Calculated properties

compound, space group, case, method, remark, result, expt.
Ca2Ni2GaC, Immm, "(100) facet, 8.0 Å thick film", r2SCAN+rVV10, -, surface energy per unit area 1.59 J/m2, -
La6CSb2, -, "slab model of the (111) surface, ca. 12 Å thick, in the ordered crystal's own setting", rev-vdW-DF2, -, electron work function 3.13 eV, -
La2RhSi3, P6/mmm, -, LDA, -, DOS within ~0.4 eV of E_F 0.486 states/eV per atom, -
Hf2RhAu3, P4mm, -, PET-OMat-S (machine-learned potential), -, C44 69.94 GPa; polycrystalline Poisson's ratio ν (Hill average) 0.366, -
ordered InTe0.5Se0.5, Cm, "two-dimensional crystal, layer number N = 1", r2SCAN+D4, doubtful, ionization potential (IP) 5.53 eV, -
ordered Ba0.5Sr0.5Te, R3m, -, PBEsol, without LO-TO splitting, highest-frequency Γ mode without LO–TO splitting 141 cm-1, -
antimony(III) sulfide, -, "neutral antimony vacancy defect (site 2 of 2) in a sheet, 30-atom host supercell, S-rich regime", SOGGA, doubtful: it includes the strain energy of another functional's geometry, defect formation enthalpy ΔH_f 1.71 eV, -
YAlN2, Pna21, "(010) facet, 14.0 Å thick film", optB88-vdW, -, electron affinity 2.09 eV, -
vacancy-ordered double perovskite rubidium hafnium chloride, -, "neutral native hafnium interstitial, 36-atom simulation cell", PBEsol, -, maximum atomic displacement in the host lattice 0.114 Å, -
Zn2CdHg4STe6, Cm, -, Stillinger-Weber (force field), -, VRH shear modulus G 17.27 GPa; E_Hill 46.34 GPa; maximum phonon frequency at Γ (simulation cell) 379.6 cm-1; Cd3Hg4STe6–Zn3Hg4STe6 mixing energy (Cm endmembers as reference) 6.342 meV atom⁻¹; polycrystalline Poisson's ratio ν (Hill average) 0.342; polycrystalline P-wave velocity 3.173 km s⁻¹, -
MnPtF6, R-3, -, HSE12s, not the ground state, largest single-site spin moment (m_max) 4.638 μB, -
MgMn2Cl6, C2/m, "two-dimensional crystal, layer number N = 1", r2SCAN+rVV10, not the ground state, ⟨d_NN⟩ 2.515 Å; z_max − z_min of the atomic positions 2.793 Å; cell length a 3.649 Å; unit cell dimension b 18.97 Å, -
VAgGa, P4/nmm, "W substituting for V, 1 in 8", r²SCAN, -, cell length a 3.134 Å; cell length c 9.341 Å; avg. dopant–NN distance (9 neighbors) 2.629 Å; volumetric strain based on volume per atom 0.923 %, -
Ba2BiTaO6, R-3, -, B3PW91, -, calculated max. energy gap near E_F 3.990 eV; calculated HOMO-LUMO gap 3.990 eV, "Ba2BiTaO6 (R-3): band gap = 3.2 eV (film, 40 nm, optical absorption)"
TiF, R-3m, -, rVV10, -, DOS within ~0.2 eV of E_F 0.367 states/eV per atom; average v_F 1.483 10⁵ m/s, -
ZnNbF6, R-3, "(11-20) facet, 10.5 Å thick film", PBEsol, doubtful: the smearing may have much effect on the result, calculated band-gap energy 0.00 eV, -